Calculated properties

Within PET-OMAD-S (machine-learned potential), SnGeSi2O8 (P1) (-1.2% biaxial strain in the (001) plane) is found to have a volume of 15.0 Å³/atom.

Within PBEsol, B2 NiTi is found to have a volume of 13.1 Å³/atom. Experiment gives NiTi (P21/m) a volume of 13.70 Å³/atom (diffraction).

YGaO3 (C2/m, No. 12) was studied in PBEsol, where its volume equals 12.4 Å³/atom.

YPbPS (P4/mmm, No. 123) was studied in PBE, where its volume equals 24.6 Å³/atom.

ErPtFeGe2 (P21/m, No. 11) was studied in PBE, where its volume equals 17.4 Å³/atom.

NaSn3 (Pm-3m, No. 221) (+1.2% strain applied along the [001] axis) was studied in MACE-MPA-0 (machine-learned potential), where its volume equals 26.7 Å³/atom.

Within PET-OMat-S (machine-learned potential), LaInS3 (P3m1, No. 156) is found to have a volume of 28.4 Å³/atom.

4H-SiC (P63mc) (+3% uniaxial strain along [0001]) was studied in GFN1-xTB (tight binding), where its volume equals 11.5 Å³/atom. Experiment gives unstrained SiC (R3m) a volume of 10.36 Å³/atom (diffraction).

Re3NbS5Se3 (P3m1, No. 156) was studied in r2SCAN+D3(BJ), where its volume equals 19.3 Å³/atom.

Within PBEsol, ordered SnS1.5Te0.5 (R-3m, No. 166) (-1% strain applied along the [11-20] axis) is found to have a volume of 25.4 Å³/atom.

Within MACE-MPA-0 (machine-learned potential), scheelite-type SmAsO4 (-2.4% strain applied along the [100] axis) is found to have a volume of 12.7 Å³/atom.

Within PBE, rock-salt HfN (Fm-3m, No. 225) is found to have a volume of 11.6 Å³/atom. Experiment gives it a volume of 11.53 Å³/atom (diffraction).

W3MoSe6Te2 (P3m1, No. 156) (ε_biax = -0.75% in the (0001) plane) was studied in MACE-MPA-0+D3(BJ) (machine-learned potential), where its volume equals 21.3 Å³/atom.

Cs3As5O9 (P31m, No. 157) was studied in PBEsol, where its volume equals 22.2 Å³/atom. Experiment gives it a volume of 21.95 Å³/atom (diffraction).

Within SevenNet-l3i5 (machine-learned potential), Zn5S2Se2Te (Imm2, No. 44) is found to have a volume of 23.3 Å³/atom.

Cd2HgZnS4 (P3m1, No. 156) (P3m1 ordering, 20% unlike pairs) was studied in PET-OMAD-S+D3(BJ) (machine-learned potential), where its volume equals 22.8 Å³/atom.

Within r²SCAN, galena (PbS) (Fm-3m, No. 225) (6 GPa) is found to have a volume of 24.5 Å³/atom. As measured, PbS (Fm-3m) at ambient pressure has a volume of 25.86 Å³/atom (120 K, diffraction).

Within PBEsol, CSi3 (P3m1, No. 156) is found to have a volume of 14.5 Å³/atom.

Within PBE, ordered Si0.5Sn0.5 (P63mc, No. 186) (ε_biax = +0.5% in the (0001) plane) is found to have a volume of 28.1 Å³/atom.

Sr2In2AlPb (P3m1, No. 156) (+2.4% strain applied along the [1-100] axis) was studied in PET-MAD-S 1.6 (machine-learned potential) (remark: doubtful: it relaxed to a cell whose proportions differ from the given one's by over 8%), where its volume equals 30.6 Å³/atom.

Within GFN1-xTB (tight binding), ordered In0.5Ga1.5O3 (Cm, No. 8) is found to have a volume of 11.9 Å³/atom.

laurite (RuS2) was studied in PBE, where its volume equals 15.0 Å³/atom. When it is measured, the volume is 14.72 Å³/atom (diffraction).

Within PBE, InGaPSb (Pmm2, No. 25) is found to have a volume of 28.1 Å³/atom.

ZrTaCu2 (P4mm, No. 99) (4 GPa) was studied in PBE, where its volume equals 15.8 Å³/atom.